DFT results

According to DFT (PBEsol), Ca2CdZn3Te6 (P3m1) has an atomic volume of 33.2 A^3/atom. At the hybrid DFT (HSE06) level, monoclinic Na4H2O2BrCl (Pm, #6) (-2% uniaxial strain parallel to [010]) shows an a-axis lattice constant of 6.283 angstrom, a b of 3.625 angstrom, a lattice constant c of 7.445 angstrom, a ρ_calc of 2.478 g/cm3, a mean NN distance of 1.870 angstrom and a smallest first-neighbour distance of oxygen of 0.961 angstrom. At the LAK level, tetragonal Ru2LaSiAs (I4mm, #107) shows an enthalpy of formation of -0.94 eV/atom. According to DFT (PBEsol), rhombohedral RhBaAs2 (R-3m, #166) has an atomic volume of 22.0 A^3/atom. According to vdW-DF-cx, chalcopyrite ZnSiAs2 (I-42d) (at 3 GPa) has an atomic volume of 21.3 A^3/atom. According to PBEsol+D3(BJ), trigonal Sr3SeTe2 (P-3m1, #164) has a direction-averaged hole mass mh (harmonic mean) of 0.380 m₀. According to DFT-LDA, Zr3InN (Pm-3m) (remark: doubtful: it includes the strain energy of another functional's geometry) has an enthalpy of formation of -1.08 eV/atom. At the mBJ level, hexagonal CaBaAs2 (P-6m2, #187) shows a direction-averaged hole mass mh (harmonic mean) of 0.826 m₀. At the r2SCAN+rVV10 level, hexagonal CdSnSeTe (P63mc, #186) (remark: without LO-TO splitting) shows a top zone-centre optical mode of 196 cm⁻¹. According to N12, orthorhombic AlPd2La (Pmmn, #59) (keeping the SrPd2Al lattice) has a theoretical electronic band gap of 0.00 eV. At the DFT (r2SCAN) level, rhombohedral ZnPd2Sr (R-3m, #166) shows an enthalpy of formation of -0.62 eV/atom. At the rigid-ion Morse (force field) level, rhombohedral ZnMgBa6O8 (R32, #155) shows an atomic volume of 18.9 A^3/atom. At the PBEsol+D3(BJ) level, tetragonal ZnAu2GeTe4 (I-42m, #121) shows a mean density of states in a window of roughly ±0.2 eV centred on EF of 0.211 states/eV per atom. According to DFT (r2SCAN), ScGe (Cmcm) has a ρ_calc of 5.123 g/cm3, a mean NN distance of 2.687 angstrom, an a-axis lattice constant of 4.010 angstrom, a b of 10.09 angstrom, a lattice constant c of 3.768 angstrom and an avg. NN distance at the Sc site (7 neighbors) of 2.858 angstrom. Experiment gives it a = 4.007, b = 10.06, c = 3.762 Å (powder, diffraction, on the paper's own axes). According to r2SCAN+SOC, tetragonal RuVNb4 (P4/mmm, #123) has a mean density of states in a window of roughly ±0.2 eV centred on EF of 0.880 states/eV per atom. According to HISS, monoclinic KRbS5 (Cm, #8) (under an applied pressure of 4.5 GPa) has a theoretical lowest direct band-gap energy E_dir of 2.664 eV. According to DFT (PBEsol), monoclinic PbAg2SiS2Se2 (C2, #5) (remark: without LO-TO splitting) has a top zone-centre optical mode of 497 cm⁻¹. According to DFT (PBEsol), monoclinic In2C3N6 (C2/m, #12) has a shear modulus (VRH average) of 32.31 GPa, a Young's modulus (Voigt–Reuss–Hill average) of 87.23 GPa, a Hill-averaged Poisson ratio of 0.350, a longitudinal acoustic velocity (polycrystalline average) of 5.520 km s⁻¹ and a transverse sound velocity vt of the polycrystalline aggregate of 2.653 km s⁻¹. At the hybrid DFT (HSE06) level, orthorhombic PbCdNa2S2Se2 (Fmm2, #42) shows an effective mass of electrons of 0.25 m₀. At the DFT (PBEsol) level, CdAl3N (Pm-3m) (on the lattice of CdSc3N) shows a mean density of states in a window of roughly ±0.2 eV centred on EF of 0.545 states/eV per atom. At the hybrid DFT (HSE06) level, orthorhombic OsB2 (Pmmn) (at 3 GPa) shows a theoretical electronic band gap of 0.00 eV. Experiment gives OsB2 (orthorhombic, Pmmn) at ambient pressure a band gap of 0 eV (metallic, no gap). According to DFT (PBEsol), zincblende magnesium telluride ((111) biaxial strain, ε = -2%) has a theoretical lowest direct band-gap energy E_dir of 2.338 eV. In the lab, unstrained MgTe (zincblende, F-43m) shows a band gap of 3.4 eV (direct, low temperature). According to hybrid DFT (HSE06), tetragonal CaBa (P4/mmm, #123) has a mean density of states in a window of roughly ±0.2 eV centred on EF of 1.412 states/eV per atom and an average electron speed at the Fermi level of 2.562 10⁵ m/s. At the PBEsol+DMFT level, hexagonal TiZrAs2 (P-6m2, #187) shows a largest local d moment surviving at long times in the paramagnet of 0.126 μB, a max. d-shell μ_inst of 1.617 μB and a QP mass enhancement of 1.130.